DFT results

PET-OMat-S (machine-learned potential) gives TiSn2 (space group I4/mcm) an average volume per atom of 22.8 Å³/atom.
PBE+D3(BJ) predicts that GaB₅N₃P₃ (space group Amm2, #38) (1 GPa) has an a of 6.500 Å, a b of 8.961 Å, a c lattice constant of 5.183 Å, a ρ_calc of 2.846 g/cm³, an average nearest-neighbour interatomic distance of 1.616 Å and a shortest P–neighbor distance in the first coordination shell of 1.755 Å.
PBE0@PBE predicts that W3MoO12 (space group P4) has a theoretical band gap Eg of 2.97 eV.
PBE gives Sc3In2N5 (space group I4/mmm) an average volume per atom of 12.1 Å³/atom.
PBEsol gives CrVO4-type VPO₄ (space group Cmcm, #63) (remark: not the ground state) an E_form of -2.31 eV atom⁻¹.
PET-OMat-S (machine-learned potential) predicts that sphalerite (ZnS) (biaxially strained by +3% in the (001) plane, cell otherwise fixed) has a strain energy Es of 16.26 meV atom⁻¹ and a mean biaxial stress (tension positive) of 4.023 GPa.
PBEsol predicts that CoNi₃Si₈ (space group C2/m, #12) (+1% strain along the [010] axis, no transverse cell relaxation) has an average DOS within approximately ±0.4 eV of the Fermi level of 0.205 states/eV per atom, a strain energy Es of 1.054 meV atom⁻¹ and a uniaxial tensile stress (negative in compression) of 2.668 GPa.
PBEsol predicts that rock-salt GeC (space group Fm-3m) has an elastic stiffness coefficient c44 of 136.4 GPa, a νH of 0.236, a longitudinal wave speed cL in a polycrystal of 7.114 km/s, a polycrystalline shear wave velocity of 4.181 km/s and a Debye temperature from elastic constants of 634.8 K.
SCAN gives SnGeN2 (space group R-3m) an average DOS within approximately ±0.2 eV of the Fermi level of 0.262 states/eV per atom and an average Fermi velocity of 5.347 10⁵ m/s.
PBE gives CoAl₂ (space group Cmcm, #63) (lattice parameters set to TiAl₂ values) an average DOS within approximately ±0.2 eV of the Fermi level of 0.574 states/eV per atom.
PBE+U predicts that KLaCrO₄ (space group Cmme, #67) has an E_form of -2.70 eV atom⁻¹.
PBE gives Mn5Si3 (space group P63/mcm) (+1.5% biaxial strain in the (0001) plane) an average DOS within approximately ±0.4 eV of the Fermi level of 1.254 states/eV per atom, a strain energy Es of 7.824 meV atom⁻¹ and a mean biaxial stress (tension positive) of 7.100 GPa.
As measured, Mo0.5W0.5Se2 (monolayer, P63/mmc) has an optical gap of 1.57 eV (monolayer, 300 K, photoluminescence). HSE06@PBE predicts that WMoSe₄ (space group P6̄m2, #187) (ε_biax = -1% in the (0001) plane) has a theoretical band gap Eg of 1.35 eV.
PBE predicts that AgSn₂Sb₂ (space group P3̄m1, #164) (2 GPa) has an average DOS within approximately ±0.2 eV of the Fermi level of 0.496 states/eV per atom.
PET-OMAD-S (machine-learned potential) gives IrRhPt₆ (space group P6̄m2, #187) an isotropic shear modulus μ (Hill approximation) of 65.49 GPa, a Hill Young's modulus EH of 182.4 GPa, an elastic stiffness coefficient c11 of 438.1 GPa, an elastic stiffness coefficient c12 of 233.0 GPa, an elastic stiffness coefficient c13 of 207.1 GPa and an elastic stiffness coefficient c33 of 392.6 GPa.
CHGNet 0.3.0+D3(BJ) (machine-learned potential) predicts that LaBiAl₂O₆ (space group R32, #155) (ε_biax = -3% in the (0001) plane) has a strain energy Es of 18.75 meV atom⁻¹ and a mean biaxial stress (tension positive) of -10.18 GPa.
PBEsol+D3(BJ) gives La₂Au₄HgGe (space group R3̄m, #166) (remark: doubtful: it includes the strain energy of another functional's geometry) an E_form of -0.59 eV atom⁻¹.
In experiments on AlAs (phase not stated), the band gap is 2.23 eV (4 K, indirect). TPSS predicts that wurtzite AlAs (space group P63mc) has a theoretical band gap Eg of 1.85 eV.
PBEsol gives MoSi2-type Au2Al (space group I4/mmm) (-1% uniaxial strain along [001]) an average volume per atom of 16.1 Å³/atom.
SevenNet-0 (machine-learned potential) gives Nb2CN (space group R-3m) (-1% biaxial strain in the (10-10) plane) a strain energy Es of 2.774 meV atom⁻¹ and a mean biaxial stress (tension positive) of -3.970 GPa.
As measured, Co2MnGa (Fm-3m) has a saturation moment per atom of 1 μB (cubic Heusler). PBEsol predicts that Heusler Co₂MnGa has a total magnetic moment per atom of 1.02 μB/atom.
PET-OMAD-S (machine-learned potential) predicts that CdZnSn2O6 (space group R3) (-2.4% biaxial strain in the (0001) plane, other dimensions held) has a strain energy Es of 18.92 meV atom⁻¹ and a mean biaxial stress (tension positive) of -10.98 GPa.
PBE+D3(BJ) predicts that WSSe (space group P3̄m1, #164) (uniaxially strained by +1% along [112̄0]) has a harmonic mean of the directional hole effective masses of 0.722 m_0, a strain energy Es of 1.174 meV atom⁻¹ and a uniaxial tensile stress (negative in compression) of 2.071 GPa.
optB86b-vdW predicts that Mo2Se3Te (space group P-3m1) has a harmonic mean of the directional hole effective masses of 2.025 m_0.
MACE-MPA-0 (machine-learned potential) gives TlBPAs (space group R3m, #160) (lattice parameters set to InBPAs values) a softest optical mode frequency at q = 0 (negative if unstable) of 47.29 1/cm.
Measurements on Ti3Ga (P63/mmc) find a volume of 16.54 Å³/atom (diffraction). PBE gives D019 Ti₃Ga an average volume per atom of 16.3 Å³/atom.
revPBE+D3(BJ) gives AuBiS₂ (space group P3m1, #156) an average DOS within approximately ±0.2 eV of the Fermi level of 0.282 states/eV per atom and an average Fermi velocity of 5.014 10⁵ m/s.
PBEsol predicts that Ru₂HgSi (space group P4/mmm, #123) (uniaxially strained by -1.2% along [110]) has an average Poisson strain of 0.445 %.
PBEsol predicts that hexagonal InGaO₃ (space group P6₃/mmc, #194) (3 GPa) has a softest optical mode frequency at q = 0 (negative if unstable) of 83.94 1/cm, a mean clamped-ion dielectric constant of 4.473 and a direction-averaged n(0) of 2.115.
PBEsol gives Sr₂GeReO₆ (space group P3̄m1, #164) (remark: not the ground state) a softest optical mode frequency at q = 0 (negative if unstable) of -83.79 1/cm.
PBE predicts that SnSi₁₁ (space group Pmm2, #25) has a ρ_calc of 2.744 g/cm³, an average nearest-neighbour interatomic distance of 2.387 Å, an a of 3.933 Å, a b of 11.83 Å, a c lattice constant of 5.563 Å and a mean bond length between the Sn site and its 4 nearest neighbours of 2.566 Å.
WC predicts that BaCaTi₂O₆ (space group Fm3̄m, #225) has a theoretical band gap Eg of 1.94 eV.